DFT results

Compound, Space group, Case, Method, Remark, Result, lab value
Ge3Si3N8, Cc, +2.4% biaxial strain in the (001) plane, PET-OMAD-S (machine-learned potential), -, strain energy 16.12 meV per atom; mean in-plane stress σ∥ (positive = tensile) 9.270 GPa, -
ordered Sc0.8Al0.2N, #12, -, PBE, -, minimum first-shell coordination distance d_min of Sc 2.213 angstrom; first-shell Sc bond distance (max.) 2.303 angstrom, -
Ti-Pt-Pd compound TiPt2Pd, #99, fixed TiCo2Pd cell, MACE-MPA-0 (machine-learned potential), -, lowest optical-branch frequency at the BZ center (negative for an imaginary mode) 113.5 1/cm, -
Mg2ZnAs2 (magnesium zinc arsenide), #139, -, PBEsol, -, formation energy from the elements -0.25 eV per atom, -
ordered GaSe0.75S0.25, #156, -, PBE+D3(BJ), -, hole conductivity effective mass (directional harmonic mean) 0.263 m_e, -
LiCo2Ga3O8 (lithium cobalt gallium oxide), #53, -, PBE+U, -, volume per atom 9.7 A^3/atom, -
WTi3CN3, #156, +0.5% [11-20] uniaxial strain, PBE, -, average lateral strain -0.094 %, -
Na-Ag-Sn compound NaAgSn, #194, -, SevenNet-0 (machine-learned potential), -, "elastic tensor component C44 9.45 GPa; Poisson's ratio νH in the Hill approximation 0.359; speed of sound (longitudinal, polycrystalline) 3.419 km s⁻¹; transverse acoustic velocity vT in polycrystalline form 1.606 km s⁻¹; θD^el 191.0 K", -
TaNbV2O10 (tantalum niobium vanadium oxide), #6, +2% [010] uniaxial strain, PBE, -, volume per atom 13.5 A^3/atom, -
Na6SbPTe8, #38, -, PET-OMat-S (machine-learned potential), -, "Hill shear modulus 5.46 GPa; VRH-averaged elastic modulus E 14.80 GPa; Poisson's ratio νH in the Hill approximation 0.354; speed of sound (longitudinal, polycrystalline) 2.369 km s⁻¹; transverse acoustic velocity vT in polycrystalline form 1.125 km s⁻¹; θD^el 119.3 K", -
FeAl, Pm-3m, -1% uniaxial strain along [001], PBE, -, D(E) averaged from about 0.2 eV below to about 0.2 eV above EF 1.097 states/eV per atom; mean Fermi velocity ⟨vF⟩ 3.061 10⁵ m/s; spin polarization near EF -77.91 %; largest local spin magnetic moment μ_spin 0.815 Bohr magnetons; strain energy 0.610 meV per atom; uniaxial tensile stress (negative in compression) -1.564 GPa, unstrained FeAl (Pm-3m): ordered moment = 0 μB (for Fe)
Mn3Co6Ga2Si (manganese cobalt gallium silicide), #139, "(001)-plane biaxial strain: +1%, cell clamped out of plane", PBEsol, -, D(E) averaged from about 0.4 eV below to about 0.4 eV above EF 0.510 states/eV per atom; spin polarization near EF 65.27 %; largest local spin magnetic moment μ_spin 2.832 Bohr magnetons; mean in-plane stress σ∥ (positive = tensile) 4.681 GPa, -
PbSiS4, #82, -, PBEsol, -, conduction-band effective mass 0.57 m_e, -
NdRh3C (neodymium rhodium carbide), #221, (001)-plane biaxial strain: -1.5%, PBE, doubtful, D(E) averaged from about 0.2 eV below to about 0.2 eV above EF 4.477 states/eV per atom, -
BaSrZr2O6 (barium strontium zirconium oxide), #123, -, PBEsol, -, volume per atom 14.4 A^3/atom, -
HfNb3S4O4, #65, -, PBE, -, D(E) averaged from about 0.4 eV below to about 0.4 eV above EF 0.502 states/eV per atom, -